{"formula": "GeO6Y2Zn", "sg": "R3", "xc": "HSE06 hybrid DFT", "wavenumber of the lowest-lying optical phonon at the Brillouin zone centre (negative if imaginary) [cm-1]": 149.7}
{"formula": "ordered Cd0.2Hg0.8Se0.2Te0.8", "sg": "R3m", "xc": "GGA-PBEsol", "wavenumber of the lowest-lying optical phonon at the Brillouin zone centre (negative if imaginary) [cm-1]": 16.78}
{"formula": "Ba2ZrHfO6", "sg": "Fm-3m", "xc": "r2SCAN meta-GGA", "crystallographic density D_x [g/cm3]": 7.222, "mean NN distance [angstrom]": 2.264, "unit-cell parameter a [angstrom]": 8.382, "mean distance d_avg of the 6 nearest atoms from the Hf site [angstrom]": 2.088}
{"formula": "manganese oxide MnO", "sg": "Cmc21", "case": "-1% biaxial strain in the (001) plane", "measured": "unstrained MnO (Fm-3m): volume 11.02 Å³/atom (diffraction)", "xc": "LDA+U", "average volume per atom [Å^3/atom]": 13}
{"formula": "tantalum nickel germanide TaNiGe", "sg": "Pnma", "xc": "r2SCAN meta-GGA", "remark": "without LO-TO splitting", "maximum zone-center phonon frequency (no LO-TO splitting) [cm-1]": 305}
{"formula": "wolframite-type MgMoO4", "case": "-2.4% biaxial strain in the (001) plane", "measured": "unstrained MgMoO4 (C2/m): band gap 4.97 eV (single crystal, optical absorption edge)", "xc": "HSE06 hybrid DFT", "computed E_g (direct) [eV]": 3.981}
{"formula": "CGe4Sn", "sg": "I-4m2", "case": "at 3 GPa", "xc": "HSE06 hybrid DFT", "average volume per atom [Å^3/atom]": 20}
{"formula": "MgLaScPt2 intermetallic", "sg": "F222", "xc": "vdW-DF-C09", "D(E) averaged from about 0.4 eV below to about 0.4 eV above E_F [states/eV per atom]": 0.752}
{"formula": "As3ScSe4Te2", "sg": "Cm", "xc": "rVV10", "remark": "without LO-TO splitting", "maximum zone-center phonon frequency (no LO-TO splitting) [cm-1]": 251}
{"formula": "SrS2O6", "sg": "R3", "xc": "MACE-MPA-0+D3(BJ) (machine-learned potential)", "E_f [eV atom⁻¹]": -2.0}
{"formula": "ordered AlP0.5As0.5", "sg": "R3m", "case": "+1.5% biaxial strain in the (0001) plane", "xc": "HSE06 hybrid DFT", "computed E_g (direct) [eV]": 2.816}
{"formula": "Ba2CaWO6", "sg": "C2/m", "case": "+2% uniaxial strain along [001]", "measured": "unstrained Ba2CaWO6 (I4/m): volume 14.81 Å³/atom (diffraction)", "xc": "rev-vdW-DF2", "average volume per atom [Å^3/atom]": 15}